First-principles data

Calculations on orthorhombic lanthanum titanium trioxide (Pnma) (double counting: following, kelvin: 600) with r²SCAN+DMFT at 600 K, paramagnetic yield an Eg (DMFT, paramagnetic) of 0.0 eV. When LaTiO3 (orthorhombic perovskite, Pnma) is measured, the band gap is 0.2 eV (Mott gap).
Calculations on Mn3WO6 (R-3) (double counting: following, bands: pbesol, kelvin: 600) with PBEsol+DMFT at 600 K, paramagnetic yield an Eg (DMFT, paramagnetic) of 2.9 eV, a maximum single-axis long-lived local moment of the paramagnetic phase from DMFT of 4.83 Bohr magnetons and a max. local √⟨m_z²⟩ (DMFT) of 4.85 Bohr magnetons.
Calculations on Cr4ZnGaC2 (P-6m2) (double counting: fixed, kelvin: 600) with r²SCAN+DMFT at 600 K with a fixed double counting, paramagnetic yield an Eg (DMFT, paramagnetic) of 0.0 eV.
With r²SCAN+DMFT at 600 K with a fixed double counting, paramagnetic, we obtain for Ti2FeSi2 (C2/m) (double counting: fixed, kelvin: 600) an Eg (DMFT, paramagnetic) of 0.0 eV and a m*/m_band (DMFT) of 1.23.
With r²SCAN+DMFT at 600 K with a fixed double counting, paramagnetic, we obtain for ThCr2Si2-type KNi2Se2 (I4/mmm) (double counting: fixed, kelvin: 600) an Eg (DMFT, paramagnetic) of 0.0 eV. Experiment gives KNi2Se2 (I4/mmm) a band gap of 0 eV (metallic, no gap).
With PBEsol+DMFT at 600 K, paramagnetic, we obtain for Sr3CuMnO6 (C2/c) (double counting: following, kelvin: 600) an Eg (DMFT, paramagnetic) of 2.2 eV, a maximum single-axis long-lived local moment of the paramagnetic phase from DMFT of 2.98 Bohr magnetons and a max. local √⟨m_z²⟩ (DMFT) of 3.18 Bohr magnetons.